Calculated properties

SrTa2H6 (Cc) by r2SCAN -> bulk modulus 103 GPa
BaMnO2 (P3121) by r2SCAN+U -> bulk modulus 74 GPa
ZrW2B6 (R-3m) by r2SCAN -> bulk modulus 298 GPa
Cu2MnFeIn2O8 (P2_1/m) by r2SCAN+U -> bulk modulus 167 GPa
TiV (Pm-3m) by PBEsol -> bulk modulus 118 GPa
Ba3P2F4 (C222) by r2SCAN -> bulk modulus 48 GPa
YScO3 (P6_3cm) by r2SCAN -> bulk modulus 162 GPa
LaGa2Al2 (I4/mmm) by r2SCAN -> bulk modulus 78 GPa
Mn2Hf3MoN3 (Cmme) by PBEsol -> bulk modulus 271 GPa
BiVO4 (P21/c) by r2SCAN -> bulk modulus 56 GPa [observed: BiVO4 (C2/c): bulk modulus 150 GPa]
Y2NiBC2 (P4/nmm) by r2SCAN -> bulk modulus 147 GPa
Tl2Se (P6_3/mmc) by r2SCAN+rVV10 -> bulk modulus 16 GPa
Fe2Co4GaSi (P4/mmm) by r2SCAN -> bulk modulus 222 GPa
Sc2RhSb (Fm-3m) by r2SCAN -> bulk modulus 107 GPa
orthorhombic Bi2Se3 (Pnma) by r2SCAN+rVV10 -> bulk modulus 31 GPa [observed: Bi2Se3 (R-3m): bulk modulus 32.9 GPa (powder, equation-of-state fit)]
ScMoO3 (P-1) by r2SCAN -> bulk modulus 189 GPa
Cu4PtO5 (Cccm) by r2SCAN+U+rVV10 -> bulk modulus 173 GPa
NaCaYTe3 (P3m1) by r2SCAN -> bulk modulus 31 GPa
Ta2CN (P6_3/mmc) by r2SCAN -> bulk modulus 329 GPa
K2NiF4-type Ca2GeO4 by r2SCAN -> bulk modulus 155 GPa
TbMnAsTe (Pmmn) by r2SCAN+rVV10 -> bulk modulus 65 GPa
CoPd5Te (P4/mmm) by r2SCAN -> bulk modulus 146 GPa
Li2Ni2Mo3O12 (C2/c) by r2SCAN+U -> bulk modulus 66 GPa
AgNbO3 (C2/c) by r2SCAN -> bulk modulus 39 GPa